DFT results

With HSE06, we obtain for EuZn2GaSi (I4mm) a formation enthalpy of -0.40 eV atom⁻¹.

With PET-OMAD-S (machine-learned potential), we obtain for Ga2Al3P2Sb3 (R3m) (P = 3 GPa) a volume of 24.0 Å³/atom.

Calculations on Na2LaBiTe4 (P2/m) with PBEsol (remark: doubtful: two programs disagree under PBEsol) yield a direction-averaged hole mass mh (harmonic mean) of 0.379 m₀.

With r2SCAN, we obtain for B2NP (I-42d) (at 6 GPa) a volume of 8.4 Å³/atom.

Calculations on CoSi2 (I4/mcm) (at 1.5 GPa) with optB88-vdW yield a calculated E_gap of 0.00 eV.

With PBEsol+D3, we obtain for PSF3 (Pmn21) (at 1 GPa) a calculated E_gap of 4.07 eV.

With PBEsol, we obtain for MgYCuAs2 (Cm) a volume of 20.0 Å³/atom.

Calculations on MgCr2O5 (Cmcm) with r2SCAN (remark: doubtful: two programs disagree under PBEsol) yield a largest local spin magnetic moment μ_spin of 1.687 Bohr magnetons.

With r²SCAN+D3(BJ), we obtain for AlClIBr (P1) (remark: doubtful) a direction-averaged hole mass mh (harmonic mean) of 3.017 m₀.

With PBEsol, we obtain for bismuth(III) arsenate (I4_1/a) a volume of 12.6 Å³/atom. In experiments on it, the volume is 12.58 Å³/atom (diffraction).

Calculations on RbAlSi (P-6m2) (on the lattice of CsAlSi) with PET-MAD-S 1.6 (machine-learned potential) (remark: without LO-TO splitting) yield a highest phonon wavenumber at q = 0 (without LO–TO splitting) of 432 cm-1.

With OFR2, we obtain for Ga3Al2P2Sb3 (R3m) a DOS within ~0.2 eV of EF of 0.031 states/eV per atom.

With r2SCAN, we obtain for AgInSn (Ima2) a formation enthalpy of 0.05 eV atom⁻¹.

Calculations on V2Sn (I4/mmm) (P = 9 GPa) with r2SCAN (remark: without LO-TO splitting) yield a highest phonon wavenumber at q = 0 (without LO–TO splitting) of 291 cm-1.

Calculations on La2Rh4CoNiB2 (I4/mmm) with SevenNet-l3i5 (machine-learned potential) yield a C44 of 26.96 GPa, a Hill-averaged Poisson ratio of 0.396, a polycrystalline longitudinal elastic wave velocity vl of 4.610 km s⁻¹, a transverse wave speed cT in a polycrystalline solid of 1.913 km s⁻¹ and an elastic Debye temperature θD of 260.6 K.

With SG4, we obtain for YCa2SbO6 (R3) a direction-averaged hole mass mh (harmonic mean) of 3.040 m₀.

With r2SCAN, we obtain for MgY2Ni2 (Immm) (P = 1.5 GPa) a volume of 19.5 Å³/atom.

With MS2, we obtain for Zn3Se2Te (Imm2) (+3% biaxial strain in the (001) plane) a calculated E_gap of 1.32 eV.

With SevenNet-l3i5 (machine-learned potential), we obtain for HfAuAl (P6_3/mmc) a B0 of 148 GPa.

Calculations on L11 PtCu (P = 6 GPa) with HSE06 yield a calculated E_gap of 0.00 eV.

Calculations on ZrTiPbO2 (Cmcm) with PBEsol yield a total magnetic moment per atom of 0.12 μB/atom.

With LDA, we obtain for MnRhPtAl (F-43m) a total magnetic moment per atom of 1.10 μB/atom.

Calculations on Cd2Zn4Se3Te3 (P3m1) with PET-OMAD-S (machine-learned potential) yield a B0 of 50 GPa.

With HSE06, we obtain for CaBeSi (F-43m) a calculated E_gap of 1.11 eV.